compound, symmetry, case, functional, volume [Å³/atom], measured
PbCdAg2O4, I-42m, -, MACE-MPA-0 (machine-learned potential), 17.9, -
HfMo, Fd-3m, -, DFT-PBEsol, 17.6, -
CaBaTi2O6, Amm2, -, WC, 12.4, -
Ca2Mg2AsSe2Cl, Imm2, -, DFT-PBEsol, 23.0, -
AlRu2Si, Fm-3m, +0.5% strain applied along the [110] axis, DFT-r2SCAN, 12.7, -
RbNa2P, R-3m, -, DFT-HSE06, 29.7, -
PbTiBa2O6, Fm-3m, -, MACE-MPA-0 (machine-learned potential), 14.6, -
zinc tin antimonide, I-42d, biaxially strained by -0.75% in the (110) plane, SevenNet-0+D3(BJ) (machine-learned potential), 31.2, -
PdPt2Si, Fmmm, -, DFT-r2SCAN, 14.5, -
HgCs2GeSe4, I-42m, -, r²SCAN+rVV10+SOC, 31.9, -
rock salt lead selenide, Fm-3m, -, rVV10, 30.5, "volume 28.67 Å³/atom (298 K, diffraction)"
TlSb2O4Br, P4/mmm, -, DFT (LDA), 15.4, -